First-principles data

1. Na2MgZnAs2 (space group P-4m2), under -2% of biaxial strain in the (001) plane: PBEsol lattice constant a 4.138 Å, lattice constant c 7.207 Å
2. Re2N (space group P63/mmc), C substituting for N, 1 in 8: PBEsol lattice constant a 2.836 Å, lattice constant c 9.776 Å, mean distance from the doped site to its 6 nearest neighbours 2.148 Å, change in volume per atom 0.119 %
3. rhombohedral SiC3 (space group R3m), O_C (next to 3 C and 1 Si), -0.75% biaxial strain in the (0001) plane (cubic {111}), 1 in 21 substituted: PBEsol lattice constant a 2.799 Å, lattice constant c 13.96 Å, mean distance from the doped site to its 4 nearest neighbours 1.998 Å, change in volume per atom -0.681 %
4. trigonal HfZrVN3 (space group P3m1): PBE (remark: doubtful) lattice constant a 3.163 Å, lattice constant c 7.553 Å
5. orthorhombic NbHf3O8 (space group C222): PBEsol lattice constant a 5.628 Å, lattice constant b 10.29 Å, lattice constant c 5.622 Å, density 7.717 g/cm³, mean distance to the nearest neighbour 2.037 Å, mean distance from Hf to its 6 nearest neighbours 2.071 Å
6. ZrTaC2 (space group P4/mmm): PBE lattice constant a 3.247 Å, lattice constant c 4.565 Å, density 10.22 g/cm³, mean distance to the nearest neighbour 2.282 Å, shortest distance between two atoms 2.282 Å
7. hexagonal In2GaAlO6 (space group P-6m2), F_O (next to 3 Al), x_F = 16.7%: r2SCAN lattice constant a 3.413 Å, lattice constant c 11.87 Å, mean distance from the doped site to its 3 nearest neighbours 1.970 Å, change in volume per atom 6.596 %
8. HfTiS2Se2, nanosheet, biaxial strain ε∥ = -1.6%: PBEsol lattice constant a 3.475 Å, lattice constant b 6.038 Å, height between the outermost atoms 3.210 Å
9. rhombohedral HfOs (space group R-3m), Zr_Hf, biaxial ε∥ = +2% on (111), doping level 1/16: PBE lattice constant a 4.695 Å, lattice constant c 5.557 Å, mean distance from the doped site to its 8 nearest neighbours 2.850 Å, change in volume per atom 0.085 %
10. trigonal In3GaSe3S (space group P3m1), Si_Ga, 1 in every 4 substituted: PBE+D3(BJ) lattice constant a 3.934 Å, lattice constant c 16.40 Å, mean distance from the doped site to its 4 nearest neighbours 2.452 Å, change in volume per atom -0.348 %
11. Cu, Zn_Cu, 1 in every 27 substituted: PBE lattice constant a 3.639 Å, mean distance from the doped site to its 12 nearest neighbours 2.584 Å, change in volume per atom 0.587 %
12. rhombohedral RuNi2AgAl4 (space group R-3m): PBE lattice constant a 4.224 Å, lattice constant c 21.04 Å
13. SiSn (space group P3m1), As substituting for Sn (site 4 of 6), 1 in 18: PBEsol lattice constant a 4.195 Å, lattice constant c 20.90 Å, mean distance from the doped site to its 4 nearest neighbours 2.540 Å, change in volume per atom -0.992 %
14. cubic CsSnI3 (space group Pm-3m): PBEsol lattice constant a 6.160 Å, density 4.492 g/cm³, mean distance to the nearest neighbour 3.335 Å, mean distance from Sn to its 6 nearest neighbours 3.080 Å [experiment: a = 6.219 Å (α, cubic perovskite, high-temperature phase, stable above 426 K)]
15. orthorhombic RuIrPtNiAl4 (space group Pmmm), Ag_Pt, 1 in every 4 substituted: PBEsol lattice constant a 2.992 Å, lattice constant b 5.865 Å, lattice constant c 6.002 Å, mean distance from the doped site to its 14 nearest neighbours 2.809 Å, change in volume per atom 0.695 %
16. monoclinic In2Ga4PAs5 (space group Pm), Ti_In (next to 2 As and 2 P), 1 in every 4 substituted: PBE lattice constant a 7.177 Å, lattice constant b 4.116 Å, lattice constant c 10.09 Å, mean distance from the doped site to its 4 nearest neighbours 2.492 Å, change in volume per atom -1.260 %
17. monoclinic BiSb3STe5 (space group Cm): PBE+D3(BJ) lattice constant a 15.04 Å, lattice constant b 4.187 Å, lattice constant c 9.740 Å, density 6.766 g/cm³, mean distance to the nearest neighbour 2.828 Å, β of the conventional cell 95.06 °
18. GaAl5As6 (space group C2/m): PBE lattice constant a 13.75 Å, lattice constant b 3.781 Å, lattice constant c 8.940 Å, density 4.814 g/cm³, mean distance to the nearest neighbour 2.646 Å, β of the conventional cell 103.9 °
19. trigonal Cd3Zn5S8 (space group P3m1), Al_Zn (site 1 of 5), 1 in every 15 substituted: PBEsol lattice constant a 3.904 Å, lattice constant c 25.96 Å, mean distance from the doped site to its 4 nearest neighbours 2.308 Å, change in volume per atom 0.921 %
20. trigonal HfZr3CN3 (space group P3m1): r2SCAN lattice constant a 3.197 Å, lattice constant c 11.02 Å
21. triclinic Zr3CN2 (space group P-1): PBE lattice constant a 3.278 Å, lattice constant b 5.682 Å, lattice constant c 8.662 Å
22. Mg2GaAl3O8 (space group C2/m): PBE lattice constant a 10.00 Å, lattice constant b 5.758 Å, lattice constant c 5.842 Å
23. tetragonal Ni3Al5 (space group P4/mmm): PBEsol lattice constant a 3.839 Å, lattice constant c 6.910 Å
24. LiInO2 (space group I41/amd), Ni substituting for Li, under +1.2% of biaxial strain in the (001) plane, 10% Ni: PBEsol lattice constant a 4.391 Å, lattice constant c 9.163 Å, mean distance from the doped site to its 6 nearest neighbours 2.222 Å, change in volume per atom 1.191 %
25. MnP-type NiSi (space group Pnma), Ge_Si, 1 in every 16 substituted: PBE (remark: doubtful: the k-mesh, or the interpolation on it, may be too coarse) lattice constant a 5.168 Å, lattice constant b 3.394 Å, lattice constant c 5.615 Å
26. RuB2-type OsB2, C_B, 1 in every 16 substituted: PBE lattice constant a 2.881 Å, lattice constant b 4.682 Å, lattice constant c 4.108 Å, mean distance from the doped site to its 3 nearest neighbours 1.812 Å, change in volume per atom -0.375 %
27. chalcopyrite AgAlSe2 (space group I-42d): PBEsol lattice constant a 5.908 Å, lattice constant c 11.04 Å, density 5.049 g/cm³, mean distance to the nearest neighbour 2.455 Å, shortest distance between two atoms 2.404 Å [experiment: a = 5.968, c = 10.77 Å (chalcopyrite, 298 K), density 5.07 g/cm³ (chalcopyrite, X-ray)]
28. InAlO3 (space group R3c): PBE lattice constant a 5.194 Å, lattice constant c 13.52 Å
29. tetragonal ZnCdIn4O8 (space group I-4m2), Ga_In, 1 in every 8 substituted: r2SCAN lattice constant a 6.380 Å, lattice constant c 9.009 Å, mean distance from the doped site to its 6 nearest neighbours 2.041 Å, change in volume per atom -2.380 %
30. CdBiO2Cl (space group P21/m): PBE+D3(BJ) lattice constant a 6.091 Å, lattice constant b 4.195 Å, lattice constant c 7.597 Å, density 6.774 g/cm³, mean distance to the nearest neighbour 2.259 Å, β of the conventional cell 100.8 ° [experiment: a = 7.588, b = 4.14, c = 6.059 Å (293 K, powder X-ray diffraction, on the paper's own axes)]
31. Ti2PtNiSi2 (space group Pmn21): r2SCAN lattice constant a 3.718 Å, lattice constant b 6.239 Å, lattice constant c 7.193 Å
32. trigonal Ge2Ga2Te5 (space group P-3m1): rVV10 lattice constant a 4.198 Å, lattice constant c 16.84 Å, density 5.961 g/cm³, mean distance to the nearest neighbour 2.884 Å, mean distance from Ga to its 3 nearest neighbours 2.785 Å